Simulation summary

compound & symmetry & case & method & calculated band gap [eV] & experiment \\
\hline
GaAl2P3 & P3m1 & - & HSE06@PBE & 2.26 & - \\
TiSnS2Se2 & C2/m & - & PBE+D3(BJ) & 0.00 & - \\
HfZrTi2O8 & Pmm2 & under +3% shear between [001] and [010] & PBE & 2.03 & - \\
PbB2GeO6 & R-3 & (0001) in-plane biaxial strain of -1.5% & HSE06@PBE & 5.19 & - \\
Si2GeO6 & C2 & -1% uniaxial strain along [010] & PBE & 4.68 & - \\
GaAlAs2 & Cm & (100) in-plane biaxial strain of -1.6% & PBEsol & 0.96 & - \\
Zr2Si3C5 & R3m & - & LDA & 0.26 & - \\
cubic BP & - & [111] axis strained uniaxially by -4.5% & GW (G₀W₀@PBE) & 1.34 & unstrained BP (zinc blende, F-43m): band gap = 2.0 eV \\
CrTiHfN3 & Imm2 & -1% biaxial strain in the (001) plane & rSCAN & 0.00 & - \\
PbGeAs2 & R3m & using the PbSiAs2 cell parameters & LDA & 0.00 & - \\
BiS2 & C2/m & (001) in-plane biaxial strain of +2% & GLLB-SC & 2.07 & unstrained BiS2 (C2/m): optical gap = 1.1 eV (at an unstated temperature, by UV-Vis-NIR spectroscopy) \\
Nb2CSn MAX phase & P63/mmc & - & LAK & 0.00 & band gap = 0 eV (a metal, no gap) \\
RbAlPBr & Cc & (100) in-plane biaxial strain of +1% & vdW-DF-C09 & 2.02 & - \\
TiO2 & P3121 & - & HSEsol & 4.95 & TiO2 (anatase, I41/amd): band gap = 3.2 eV (bulk value) \\
raspite (PbWO4) & P21/c & [100] axis strained uniaxially by +0.5% & PBE & 2.66 & unstrained PbWO4 (P21/c): optical gap = 3.75 eV (6 K, exciton band from reflectance with Kramers-Kronig analysis) \\
Cd2BiCl & R-3m & - & rSCAN & 0.00 & - \\